DFT results

zinc oxide in P6$_{3}$mc, -0.5% biaxial strain in the (11-20) plane / DFT-PBEsol / volume 11.7 Å³/atom
LaSc$_{2}$InN$_{4}$ in P4/mmm / DFT-HSE06 / density of states within about 0.2 eV of the Fermi level 0.048 states/eV per atom
ordered Cd$_{0.2}$Hg$_{0.2}$Zn$_{0.6}$Se in R3m / Stillinger-Weber (force field) / elastic constant C44 21.13 GPa / Poisson's ratio (Hill average) 0.309 / longitudinal speed of sound in a polycrystal 3.982 km/s / transverse speed of sound in a polycrystal 2.093 km/s / elastic Debye temperature 239.3 K
YSeO$_{3}$F in P2$_{1}$/m, +0.75% uniaxial strain along [100] / DFT-PBEsol / static dielectric constant 8.2
strontium gallate in Pnma / r2SCAN+D3(BJ)-ATM / lowest optical phonon at the zone centre (negative if imaginary) 87.37 cm⁻¹ / mean electronic relative permittivity 4.035 / long-wavelength refractive index (mean over directions) 2.009
CaZn$_{3}$Ga in I4mm, on the lattice of SrZn3Ga / r2SCAN-L / density of states within about 0.2 eV of the Fermi level 0.415 states/eV per atom
delafossite ScCuO2 in R-3m / DFT-HSE06 / volume 12.8 Å³/atom; vs experiment: volume = 12.75 Å³/atom (diffraction)
RuCd$_{2}$ in I4/mcm / DFT-PBEsol / density of states within about 0.4 eV of the Fermi level 0.648 states/eV per atom / highest zone-centre vibration of the computed cell 286.2 cm⁻¹ / Drude plasma energy (mean over directions) 5.888 eV / Drude plasma energy (in the basal plane) 5.105 eV / Drude plasma energy (along c) 7.203 eV / resistivity times mean free path, ρλ (mean over directions) 9.353 10⁻¹⁶ Ω m²